Calculated properties

Calculations on antifluorite potassium telluride with DFT-PBEsol yield a Poisson's ratio νH in the Hill approximation of 0.296, a polycrystalline P-wave velocity of 3.043 km s⁻¹, a speed of sound (shear waves, polycrystal) of 1.639 km s⁻¹ and an elastic Debye temperature θD of 154.6 K.

Experimentally, BN (F-43m) has a Poisson's ratio of 0.15 (cubic), a Vickers hardness of 49 GPa (high load), a longitudinal speed of sound of 16000 m/s (zinc blende, orientational average, inelastic X-ray scattering), a transverse speed of sound of 11200 m/s, or 11.2 km/s (zinc blende, orientational average, inelastic X-ray scattering) and a Debye temperature of 1700 K (zincblende, derived from infrared spectrum, infrared spectroscopy). Calculations on c-boron nitride with DFT-PBE yield a Poisson's ratio νH in the Hill approximation of 0.117, a Vickers hardness predicted by an empirical model of 57.61 GPa, a polycrystalline P-wave velocity of 15.94 km s⁻¹, a speed of sound (shear waves, polycrystal) of 10.50 km s⁻¹ and an elastic Debye temperature θD of 1888 K.